First-principles data

Compound	Symmetry	Case	Method	Remark	Resistivity at 300 K [μΩ cm]	experimental value
Co2Zn2Ge	P-3m1	-	DFT-PBEsol	-	14.4	-
AlZr3	P-6m2	on the lattice of MgZr3	DFT-PBEsol	doubtful	147.2	unstrained AlZr3 (Pm-3m): resistivity = 93 μΩ cm (293 K)
Pd2Te2SeS	Pm	-	DFT-r2SCAN	-	35.6	-
HfZrMoRh	F-43m	-	DFT-r2SCAN	-	11.9	-
BaAuGa2Si	I4mm	-	DFT-PBEsol	-	29.1	-
Hf4AlC2As	P-6m2	-	DFT-PBEsol	-	27.0	-
PtNiSi	P3m1	+1.2% uniaxial strain along [1-100]	DFT-r2SCAN	-	10.6	unstrained PtNiSi (P-62m): resistivity = 273 μΩ cm (polycrystal, 300 K, four-probe)
HfCuSn	P4/nmm	-	DFT-r2SCAN	-	24.1	-
Li2RhIn	F-43m	on the lattice of Li2AgIn	DFT-PBEsol	-	10.1	-
CaMgAgGa	F-43m	-	DFT-r2SCAN	-	23.0	-
RuNi3Si8	Pm-3m	-	DFT-r2SCAN	-	15.0	-
ZrZn2Ge	P4/mmm	-	DFT-r2SCAN	-	10.6	-
V5NbC2N4	Amm2	-	DFT-r2SCAN	-	37.8	-
AgLaCu	P4/nmm	on the lattice of MgLaCu	DFT-PBEsol	-	44.8	-
LaNi2P2	I4/mmm	-	DFT-PBEsol	-	23.2	resistivity = 152 μΩ cm (polycrystal, 300 K, four-probe ac)
Ru7Rh	Fm-3m	-	DFT-PBEsol	-	8.2	-
Sr2Pt2Al	Immm	on the lattice of Sr2Pt2Sn	DFT-PBEsol	-	19.6	-
Ti3In	Pmmn	-	DFT-r2SCAN	-	67.5	-
Ba3La	P-6m2	on the lattice of Ba3Sr	DFT-r2SCAN	doubtful	238.0	-
metallic silver	-	-	DFT-PBEsol	-	1.6	resistivity = 1.62 μΩ cm (fcc, 293 K)
ZrTiPd2Si4	P4mm	-	DFT-PBEsol	-	42.6	-
NbNiGe	P4/nmm	-	DFT-PBEsol	-	30.9	-
YAgNiGe2	I-4m2	-	DFT-PBEsol	-	15.6	-
Y3GaO	Pm-3m	-	DFT-PBEsol	-	24.5	-
TaWMoAs3	R3	-	DFT-r2SCAN	-	22.1	-
CdZr2N	R3m	-	DFT-PBEsol	-	30.1	-
Y2GaSi2	Immm	-	DFT-PBEsol	-	24.4	-
scandium monosulphide	P-6m2	-	DFT-PBEsol	-	55.0	ScS (Fm-3m): resistivity = 20 μΩ cm (300 K)
RuPt	P-3m1	-	DFT-r2SCAN	-	15.2	-
AgO	P42/mmc	-	DFT-r2SCAN	-	106.3	-
Pd5In	R32	-	DFT-PBEsol	-	8.0	-
MoAlSi	P3212	-	DFT-PBEsol	-	42.7	-